First-principles data

Formula; Space group; Case; Theory; Remark; Result; observed
MgCdCa8Se10; P3m1; -; MACE-MPA-0 (machine-learned potential); -; "elastic stiffness constant C44 20.38 GPa; VRH Poisson's ratio 0.352; aggregate compressional wave velocity V_P 4.204 km/s; transverse wave speed c_T in a polycrystalline solid 2.011 km/s; Debye temperature from elastic constants 213.4 K"; -
AsBInP; P3m1, No. 156; -; PBEsol; -; calculated bandgap energy 0.0 eV; -
AlInN₂; P4̄m2, No. 115; -; HSE06; -; calculated minimum direct energy gap 2.258 eV; Al0.5In0.5N (alloy, wurtzite, P63mc): optical gap = 2.56 eV (film, sputtered on sapphire, degenerate n-type 10^20-10^21 cm-3, Burstein-Moss shifted)
AuMn₃Zn₂; Cmmm, No. 65; uniaxial strain ε = +1.6% along [001]; RPBE; -; "mean density of states in a window of roughly ±0.2 eV centred on E_F 0.806 states/eV per atom; spin polarisation of the electronic states near the Fermi level -62.30 %; maximum site-projected spin moment 3.329 μB"; -
YSe; Fm-3m; on the lattice of YS; SCAN; -; "mean density of states in a window of roughly ±0.2 eV centred on E_F 0.419 states/eV per atom; mean Fermi speed 9.789 10⁵ m/s"; -
PbSi₅Sn₂; P4̄2m, No. 111; -; LDA; doubtful: it includes the strain energy of another functional's geometry; E_f 0.2 eV atom⁻¹; -
B1 InN; -; keeping the ZrN lattice; PBE; without LO-TO splitting; ω_max(Γ) 320 cm^-1; InN (F-43m): highest zone-centre phonon = 457 cm⁻¹ (film, Raman scattering)
NaMg14Nb; P-6m2; -1.5% biaxial strain in the (11-20) plane; PBEsol; doubtful; energy relative to the unstrained structure 0.759 meV per atom; -
GeHfSiZr; Pm, No. 6; -; RPBE; -; calculated bandgap energy 0.0 eV; -
N₃Ru₂Ta; P6̄m2, No. 187; -; rSCAN; -; mean density of states in a window of roughly ±0.2 eV centred on E_F 0.962 states/eV per atom; -
In2GaAl3P6; Cm; on the lattice of In2GaAl3As6; PBE; -; "avg. NN distance r_NN 2.504 Å; mean distance d_avg of the 4 nearest atoms from the P site 2.549 Å"; -
Cu₃Mn₃Sn₂; P6̄m2, No. 187; -; PW91; -; "density of states at the Fermi energy 0.869 states/eV per atom; spin polarisation of the electronic states near the Fermi level -57.13 %; maximum site-projected spin moment 2.551 μB"; -
AlGaIn₂O₆; R3, No. 146; biaxially strained by -1.2% in the (0001) plane; LDA; -; calculated bandgap energy 1.8 eV; -
CoFe₄Ni₄Pt; Pm, No. 6; biaxially strained by +4.5% in the (001) plane; r²SCAN; -; "mean density of states in a window of roughly ±0.2 eV centred on E_F 0.721 states/eV per atom; spin polarisation of the electronic states near the Fermi level -59.72 %; maximum site-projected spin moment 3.156 μB"; -
L12 Pd3Fe; Pm-3m; -; PBE; -; "elastic stiffness constant C12 141.0 GPa; elastic stiffness constant C44 91.45 GPa; maximum site-projected spin moment 3.293 μB; VRH Poisson's ratio 0.326; aggregate compressional wave velocity V_P 4.929 km/s; transverse wave speed c_T in a polycrystalline solid 2.507 km/s"; C44 = 90 GPa (L12 ordered (Cu3Au type), 80 K), ordered moment = 2.73 μB (AuCu3 type, for Fe, literature value, atomic order possibly incomplete)
CuTe; -; free-standing 2D crystal, biaxially strained in plane by +1%; PET-OMAD-S (machine-learned potential); -; lowest ω_opt(Γ) (< 0 if imaginary) 64.04 cm^-1; -
Sr2HfTiO6; P4/mmm; at 5 GPa; PBE; doubtful; hole effective mass (harmonic mean over directions) 1.276 m_e; -
WSiC2; P3m1; -; PBEsol; -; cell volume per atom 11 Å³/atom; -
Mo₂S₃Se; -; free-standing 2D crystal, biaxially strained in plane by +2%; vdW-DF-cx; doubtful; EA 4.6 eV; -
rock-salt CsF; Fm3̄m, No. 225; under 4 GPa; SevenNet-0 (machine-learned potential); -; cell volume per atom 25 Å³/atom; CsF (Fm-3m) at ambient pressure: volume = 27.11 Å³/atom (diffraction)
AsCd₂Cl; P3m1, No. 156; ε_biax = -3.6% in the (0001) plane, all other strains zero; PBE; -; "energy relative to the unstrained structure 27.13 meV per atom; ⟨σ_∥⟩ (tension positive) -3.927 GPa"; -
NbO₄Y; P4̄m2, No. 115; under 6 GPa; PBEsol; -; "cell length a 3.528 Å; c-axis lattice parameter 5.267 Å; mass density 6.226 g/cc; avg. NN distance r_NN 2.085 Å; min. O–1NN distance 2.013 Å; longest O bond length in the first coordination shell 2.530 Å"; NbO4Y (β-fergusonite, C2/c) at ambient pressure: density = 5.57 g/cm³ (calculated from cell)
epsilon-TiH2; I4/mmm; -; PBE; -; cell volume per atom 7 Å³/atom; volume = 7.25 Å³/atom (diffraction)
GaMg₂P₄V; I4̄, No. 82; biaxially strained by +2% in the (100) plane; r²SCAN; without LO-TO splitting; ω_max(Γ) 411 cm^-1; -
MgS₄SeZn₄; R3m, No. 160; -; MACE-MPA-0 (machine-learned potential); without LO-TO splitting; ω_max(Γ) 363 cm^-1; -
Ge₅Si; P3m1, No. 156; under 1.5 GPa; Tersoff (force field); without LO-TO splitting; ω_max(Γ) 435 cm^-1; -
Li₂O₆SbTa; R3, No. 146; -; PBEsol; -; cell volume per atom 10 Å³/atom; -
MnFePd3Ni3; Pmmm; +1.6% uniaxial strain along [010]; LDA; -; "mean density of states in a window of roughly ±0.2 eV centred on E_F 0.764 states/eV per atom; spin polarisation of the electronic states near the Fermi level -36.86 %; maximum site-projected spin moment 3.608 μB"; -
GaAl3P2As2; Pm; +0.8% uniaxial strain along [001]; PBEsol; -; "hole effective mass (harmonic mean over directions) 0.253 m_e; energy relative to the unstrained structure 0.478 meV per atom; applied uniaxial stress (σ > 0 for tension) 0.928 GPa"; -
GeSnTe₂; R3̄m, No. 166; biaxially strained by +1.2% in the (0001) plane; MACE-MPA-0 (machine-learned potential); -; "energy relative to the unstrained structure 1.469 meV per atom; ⟨σ_∥⟩ (tension positive) 0.652 GPa"; -
anti-CdI2-type CW₂; -; -; r2SCAN+SOC; -; "mean density of states in a window of roughly ±0.2 eV centred on E_F 0.463 states/eV per atom; mean Fermi speed 6.842 10⁵ m/s; relative total energy (Pbcn phase taken as zero) 78.97 meV per atom"; -
zinc-blende BP; -; -; LDA; -; "average ε_∞ 9.162; long-wavelength refractive index n_∞ averaged over polarisation directions 3.027; birefringence Δn (n_e − n_o) 0.000"; electronic permittivity = 8.6 (zincblende), refractive index = 3.1 (zincblende, 300 K)